Computed values

According to r2SCAN, against HSE06's band edges, the Co_Ga defect in monoclinic CaGa2O4 has a defect's donor level, below the conduction-band bottom of 3.03 eV, a defect's acceptor level, above the valence-band top of 3.37 eV and a defect's deepest level, from the nearer band edge of 1.85 eV.
According to r2SCAN+rVV10, Sr3IrZn3 (C2/m, No. 12) has a volume of 26.5 Å³ per atom.
At the HSE06 level, KScSe4 (P4/nbm, No. 125) shows a calculated least direct gap of 1.66 eV and a calculated band gap with spin-orbit coupling of 0.89 eV.
According to r2SCAN+rVV10, In5Bi2Te (I4/mcm, No. 140) has a density of 8.16 g/cm³, an energy above competing phases of 79 meV/atom, a cohesive energy of 2.64 eV/atom and a states at Fermi level of 0.48 per eV per atom.
At the r2SCAN+rVV10 level, the (10-10) surface of Cs4SrSn3Se9 (R3, No. 146) (remark: perhaps lowered by a distortion) shows a surface energy of 0.43 J/m².
At the r2SCAN+rVV10 level, Sr3WO6 (P2_1/c, No. 14) shows a magnetic moment of 0.00 μB per atom.
According to HSE06+D3, AgIn3Sb2Te2 (Fmm2, No. 42) has a calculated least direct gap of 0.64 eV, a calculated band gap with spin-orbit coupling of 0.44 eV, a density of 5.98 g/cm³ and an energy above competing phases of 52 meV/atom.
According to r2SCAN+rVV10, Li2BaAs (Pmmn) has a density of 3.90 g/cm³, an energy above competing phases of 92 meV/atom and a cohesive energy of 2.93 eV/atom.
According to r2SCAN, CdInPS (I212121) has a formation energy of -0.54 eV per atom.
According to r2SCAN+rVV10, quasi-harmonic to first order, CdBeSe2 (Pna2_1, No. 33) has a mean linear thermal expansion at 300 K by r2SCAN of 7.5 10⁻⁶/K, a mean linear thermal expansion from 300 to 1000 K by r2SCAN of 8.6 10⁻⁶/K, a mean Grüneisen parameter at 300 K by r2SCAN of 0.87 and a thermal pressure coefficient at 300 K by r2SCAN of 1.45 MPa/K.
In the lab, BaSi2O5 (Pnma) shows a density of 3.7 g/cm³ (orthorhombic, 298 K). According to r2SCAN, sanbornite (BaSi2O5) has a density of 3.76 g/cm³ and a cohesive energy of 6.37 eV/atom.
In the lab, WO3 (monoclinic, P21/c) shows a formation enthalpy of -842.7 kJ/mol (298 K). According to HSE06, WO3 (Pnma, No. 62) has a formation energy of -2.12 eV per atom.
At the r2SCAN+rVV10 level, GdSiB (P-6m2, No. 187) shows a shear modulus of 117 GPa and a Young's modulus of 271 GPa.
According to r2SCAN, Y5Pb3 (P6_3/mcm, No. 193) has a mean energy of a set of vacancies of 1.61 eV.
According to r2SCAN+rVV10, Hg8Cd7MoTe8Se8 (P1) has a magnetic moment of 0.00 μB per atom.
Experimentally, SnHPO4 (P21/c) has a volume of 12.88 Å³/atom (diffraction). At the r2SCAN+rVV10 level, SnHPO4 (P2_1/c, No. 14) shows a volume of 12.6 Å³ per atom.
According to r2SCAN+rVV10, the Va_Al^{0} defect in CuHg2AlTe4 (I-4, No. 82) has a change of the net moment by a vacancy of 0.00 μB.
At the r2SCAN level, the (010) surface of BaGa2SiS6 (P1, No. 1) shows a surface energy of 0.41 J/m².
According to r2SCAN, tetragonal Fe3B (I-4, No. 82) has an energy of the cheapest swap of two unlike atoms of 2.14 eV.
At the r2SCANh level, BiZn8Ta7O28 (Cm, No. 8) shows a volume of 13.4 Å³ per atom.
At the derived from HSE06, and from the study of self-trapping (r2SCAN, with the carrier's self-interaction removed), with any spin-orbit correction level, beta-Mg2V2O7 shows a calculated band gap, with any spin-orbit shift, less the depth of the self-trapped electron's level of 2.56 eV.
At the r2SCAN level, the (102) surface of Ag2HgGeSe4 (I-42m, No. 121) (remark: on (102), next to Ge and Se) shows a barrier to splitting gaseous H2 in r2SCAN of 0.84 eV, a transition-state energy for splitting H2 in r2SCAN of 0.84 eV and an energy of H2's fragments side by side in r2SCAN of -0.24 eV.
At the r2SCAN level, the (210) surface of HfAs2 (Pnma, No. 62) shows a work function of 4.60 eV.
At the PBEsol level, Fe8Al3 (R-3m, No. 166) shows a shear modulus of 89 GPa and a Young's modulus of 230 GPa.